Task: estimate the HSE06@PBE result for BaSr₃HF₇ (Amm2).
Answer: computed energy gap 5.96 eV

Task: estimate the PBEsol result for ScInAl2O6 (R3).
Answer: electron effective mass 0.38 mₑ

Q: What does HSE06@PBE give for GeHf2O6 (C2) (+1.2% biaxial strain in the (100) plane)?
A: The computed E_g (direct) is 6.096 eV.

Task: estimate the PBE result for Ga₂CrB₂ (Imm2).
Answer: formation energy per atom 0.23 eV/atom

Q: What does AM05 give for B1 AlSb?
A: The mean density of states in a window of roughly ±0.2 eV centred on E_F is 0.558 states/eV per atom and the ⟨v_F⟩ is 8.868 10⁵ m/s.

Task: estimate the PBEsol result for Au₂Cl₃ (R3̄c).
Answer: mean density of states in a window of roughly ±0.2 eV centred on E_F 0.927 states/eV per atom

Task: estimate the PET-OMat-S (machine-learned potential) result for ordered GaP₀.₈As₀.₂ (R3m).
Answer: second-order elastic constant C44 42.19 GPa, Poisson's ratio (Voigt–Reuss–Hill average) 0.232, hardness (Vickers, empirical estimate) 7.118 GPa, polycrystalline longitudinal sound velocity 5.640 km/s, transverse elastic wave velocity in the polycrystal 3.333 km/s and elastic-constant Debye temperature T_D 395.9 K

Task: estimate the PBEsol result for α-Ge₃N₄ (ε_[0001] = +2.4%, uniaxial).
Answer: electron effective mass 0.25 mₑ

Task: estimate the PBEsol result for AgIn₂Sr (P4/mmm) (ε_[100] = -1.5%, uniaxial).
Answer: softest optical mode frequency at q = 0 (negative if unstable) 72.55 cm^-1

Task: estimate the r2SCAN result for calcite CaCO₃ (R3̄c) (+0.75% [11̄00]/[0001] shear strain).
Answer: elastic strain energy 0.089 meV per atom and shear stress τ 0.270 GPa

Q: What does MACE-MPA-0 (machine-learned potential) give for ZrO₂ (P4₂/nmc) (ε_[001] = +1.2%, uniaxial) (remark: without LO-TO splitting)?
A: The top zone-centre optical mode is 599 cm^-1.
Experimentally, unstrained ZrO2 (tetragonal, P42/nmc) has a highest zone-centre phonon of 648 cm⁻¹ (powder, Raman spectroscopy).

Task: estimate the HSE06@PBE result for MgZn2S2Se (P3m1) (+3% biaxial strain in the (0001) plane).
Answer: computed E_g (direct) 2.506 eV

Q: What does vdW-DF give for Cr₅B₂Si (I4/mcm) (remark: doubtful: it includes the strain energy of another functional's geometry)?
A: The formation energy per atom is -0.25 eV/atom.

Q: What does PET-OMAD-S (machine-learned potential) give for BiNb₆Sb (Pm3̄) (-1% (001) biaxial strain)?
A: The average volume per atom is 18.1 Å^3/atom.

Task: estimate the revPBE result for InAg (C2/m).
Answer: softest optical mode frequency at q = 0 (negative if unstable) 57.71 cm^-1

Q: What does PBEsol give for TiAl₂BaO₆ (R32)?
A: The average volume per atom is 10.8 Å^3/atom.